DFT results

SevenNet-l3i5 (machine-learned potential) run on InN (space group P6_3/mmc) finished: mean atomic volume = 13.6 A^3/atom; vs expt.: InN (P63mc): volume = 15.39 Å³/atom (diffraction)
PW91 run on elpasolite Cs2NaYBr6 (space group Fm-3m) finished: computed lowest direct band-gap energy E_dir = 4.247 eV
PBEsol run on Co3Ni4Cu3 (space group P3m1), under biaxial strain of -1% in the (0001) plane finished: mean atomic volume = 10.5 A^3/atom
PBEsol run on TiNbGe2Si2 (space group C2), +2.25% shear strain between [010] and [100] finished: mean distance to the closest neighbouring atom = 2.575 Å, minimum first-shell distance around Ti = 2.596 Å, longest center-to-vertex distance in the Ti coordination polyhedron = 3.320 Å
PET-MAD-S 1.6 (machine-learned potential) run on B3 BeSe finished: mean atomic volume = 17.2 A^3/atom
PBE run on gray tin (Sn), at 0.5 GPa finished: average DOS within approximately ±0.4 eV of the Fermi level = 0.111 states/eV per atom
LDA run on TlCl (space group Fm-3m) finished: mean atomic volume = 30.2 A^3/atom; vs expt.: TlCl (Pm-3m): volume = 29.68 Å³/atom (diffraction)
HSE06@PBE run on ordered CsCl0.25Br0.75 (space group Cmmm), -1.5% biaxial strain in (001), no Poisson relaxation finished: computed lowest direct band-gap energy E_dir = 5.591 eV
vdW-DF run on V2WTa (space group Fm-3m) finished: average DOS within approximately ±0.2 eV of the Fermi level = 1.360 states/eV per atom, mean Fermi speed = 4.469 10⁵ m/s, Voigt–Reuss–Hill shear modulus = 49.95 GPa, Hill-averaged Young's modulus = 138.9 GPa, elastic stiffness coefficient c11 = 300.3 GPa, elastic stiffness coefficient c12 = 165.7 GPa
MACE-MPA-0 (machine-learned potential) run on Li3Ag3NAs (space group P3m1) (remark: without LO-TO splitting) finished: ω_max(Γ) = 470 cm⁻¹
rev-vdW-DF2 run on α-BeI2 finished: minimum optical phonon frequency ω_min at the Γ point (imaginary modes negative) = 43.55 cm⁻¹
r²SCAN run on PdNiAg2 (space group Pmmm), +1.6% biaxial strain in (010), no Poisson relaxation finished: computed bandgap = 0.00 eV